Computed values

Experiment gives unstrained Mn3Si (DO3, Fm-3m) an ordered moment of 1.7 μB (for Mn, B site, neutron diffraction). Within AM05, cubic Mn3Si [Fm-3m] (uniaxially strained by -1.2% along [001]) is found to have a density of states within about 0.2 eV of the Fermi level of 1.085 states/eV per atom, a mean Fermi velocity of 1.753 10⁵ m/s, a spin polarisation near the Fermi level of 64.52 %, a largest spin moment on one atom of 2.011 μB, an energy relative to the unstrained cell of 1.011 meV/atom and a uniaxial stress, positive in tension of -2.360 GPa.
tetragonal CdGaSn2 [P4/mmm] was studied in HSE (remark: doubtful), where its density of states within about 0.2 eV of the Fermi level equals 0.396 states/eV per atom and its mean Fermi velocity equals 10.89 10⁵ m/s.
Within HSE, cubic Fe4RuTa [F-43m] is found to have a density of states within about 0.2 eV of the Fermi level of 0.318 states/eV per atom, a spin polarisation near the Fermi level of -0.33 % and a largest spin moment on one atom of 3.131 μB.
Within r²SCAN, cubic NiPt7 [Fm-3m] (remark: doubtful) is found to have a density of states within about 0.2 eV of the Fermi level of 1.377 states/eV per atom.
Within DFT-LDA, Ta2MoGa [P4/mmm] is found to have a density of states within about 0.2 eV of the Fermi level of 0.630 states/eV per atom.
cubic TiV3 [Fm-3m] was studied in DFT-LDA, where its density of states within about 0.2 eV of the Fermi level equals 2.007 states/eV per atom and its mean Fermi velocity equals 3.233 10⁵ m/s.
Within HSE03, Nb3RuCN2 [Immm] is found to have a density of states within about 0.2 eV of the Fermi level of 0.502 states/eV per atom.
tetragonal Cu3Sc2Zr [P4/mmm] was studied in r²SCAN+SOC, where its density of states within about 0.2 eV of the Fermi level equals 0.884 states/eV per atom.
rhombohedral Hf2Mo2V [R-3m] was studied in GGA-PBEsol, where its density of states within about 0.2 eV of the Fermi level equals 1.103 states/eV per atom.
Within r²SCAN, SrLaPd2P2 [P-3m1] is found to have a density of states within about 0.2 eV of the Fermi level of 0.228 states/eV per atom.
Within BEEF-vdW, HgTlF6 [P-1] is found to have a density of states within about 0.2 eV of the Fermi level of 0.637 states/eV per atom.
Within r²SCAN, tetragonal AuCdCs2I [P4/nmm] (under 4 GPa) (remark: doubtful) is found to have a density of states within about 0.2 eV of the Fermi level of 0.192 states/eV per atom.
Within GGA-PBEsol, chalcopyrite CuTe2Tl ((001) in-plane biaxial strain of -1%) is found to have a density of states within about 0.2 eV of the Fermi level of 0.119 states/eV per atom, an energy relative to the unstrained cell of 0.955 meV/atom and a mean in-plane stress, positive in tension of -0.519 GPa.
Within rMS-RPBEl, tetragonal InSn [P4/mmm] (under 3 GPa) is found to have a density of states within about 0.2 eV of the Fermi level of 0.482 states/eV per atom and a mean Fermi velocity of 12.41 10⁵ m/s.
cubic CoFeMoSi [F-43m] was studied in r²SCAN+rVV10, where its density of states within about 0.2 eV of the Fermi level equals 0.577 states/eV per atom, its mean Fermi velocity equals 3.300 10⁵ m/s, its spin polarisation near the Fermi level equals 83.52 % and its largest spin moment on one atom equals 1.382 μB.
Experimentally, unstrained CeCuGe (P63/mmc) has an ordered moment of 1.11 μB (for Ce, 1.5 K, neutron powder diffraction). Within AM05+SOC, hexagonal CeCuGe [P6_3/mmc] ((0001)-plane biaxial strain: +1.6%, cell clamped out of plane) is found to have a density of states within about 0.2 eV of the Fermi level of 3.075 states/eV per atom, a largest spin moment on one atom of 0.656 μB and a largest orbital moment on one atom, in size of 0.497 μB.
monoclinic AgCuSn [Cc] was studied in DFT-LDA, where its density of states within about 0.2 eV of the Fermi level equals 0.279 states/eV per atom.
tetragonal Ca5Ga [P4/mmm] was studied in HSE, where its density of states within about 0.2 eV of the Fermi level equals 0.656 states/eV per atom.
Within r²SCAN, orthorhombic Mn5Ru [Cmmm] (remark: doubtful: it relaxed to a cell whose proportions differ from the given one's by over 8%) is found to have a density of states within about 0.2 eV of the Fermi level of 0.768 states/eV per atom, a spin polarisation near the Fermi level of -20.58 %, a shear modulus (Hill average) of 71.97 GPa, a Young's modulus (Hill average) of 175.7 GPa, a largest spin moment on one atom of 3.718 μB and a Poisson's ratio (Hill average) of 0.220.
tetragonal NbRe2Zr [P4/mmm] (shear strain of +1.12% between the [100] and [001] directions) was studied in optB88-vdW, where its density of states within about 0.2 eV of the Fermi level equals 0.619 states/eV per atom and its mean Fermi velocity equals 5.282 10⁵ m/s.
Within DFT-LDA, tetragonal GaInPd2 [P4/mmm] is found to have a density of states within about 0.2 eV of the Fermi level of 0.372 states/eV per atom and a mean Fermi velocity of 7.699 10⁵ m/s.
tetragonal BaCd3Zn [I4mm] was studied in vdW-DF2, where its density of states within about 0.2 eV of the Fermi level equals 0.654 states/eV per atom.
hexagonal LaPdSi [P6_3/mmc] was studied in HISS, where its density of states within about 0.2 eV of the Fermi level equals 0.464 states/eV per atom.
Within r²SCAN, AlIrZn2 [I-4m2] is found to have a density of states within about 0.2 eV of the Fermi level of 0.288 states/eV per atom, a mean Fermi velocity of 6.353 10⁵ m/s, a Drude plasma energy (mean over directions) of 5.012 eV, a Drude plasma energy (in the basal plane) of 5.401 eV, a Drude plasma energy (along c) of 4.126 eV and a resistivity times mean free path, ρλ (mean over directions) of 13.59 10⁻¹⁶ Ω m².
tetragonal AgNb8 [I4/mmm] ((001) in-plane biaxial strain of -0.5%) was studied in r²SCAN, where its density of states within about 0.2 eV of the Fermi level equals 0.926 states/eV per atom, its energy relative to the unstrained cell equals 0.628 meV/atom and its mean in-plane stress, positive in tension equals -1.207 GPa.
tetragonal Ag2As [P4/nmm] was studied in rev-vdW-DF2, where its density of states within about 0.2 eV of the Fermi level equals 0.416 states/eV per atom.
rutile O2W [P4_2/mnm] ((100) in-plane biaxial strain of +1%) was studied in HSEsol+SOC, where its density of states within about 0.2 eV of the Fermi level equals 0.175 states/eV per atom.
Within GGA-PBEsol, tetragonal AgCu6Pt [P4/mmm] is found to have a density of states within about 0.2 eV of the Fermi level of 0.274 states/eV per atom, a shear modulus (Hill average) of 63.66 GPa, a Young's modulus (Hill average) of 170.1 GPa, an elastic constant C11 of 221.2 GPa, an elastic constant C12 of 146.6 GPa and an elastic constant C13 of 150.7 GPa.
NbWAl [I4mm] was studied in AM05, where its density of states within about 0.2 eV of the Fermi level equals 0.504 states/eV per atom and its mean Fermi velocity equals 3.890 10⁵ m/s.
orthorhombic Ag3CaGa2 [Cmmm] ((001) in-plane biaxial strain of +2%) was studied in MS2, where its density of states within about 0.2 eV of the Fermi level equals 0.355 states/eV per atom.
Within AM05, rhombohedral CoHf2V3 [R-3m] (uniaxially strained by -2% along [11-20]) is found to have a density of states within about 0.2 eV of the Fermi level of 0.847 states/eV per atom.
tetragonal GaMgNi2 [P4/mmm] was studied in HSE, where its density of states within about 0.2 eV of the Fermi level equals 0.369 states/eV per atom, its mean Fermi velocity equals 6.494 10⁵ m/s, its shear modulus (Hill average) equals 39.14 GPa, its Young's modulus (Hill average) equals 105.7 GPa, its elastic constant C11 equals 138.0 GPa and its elastic constant C12 equals 111.1 GPa.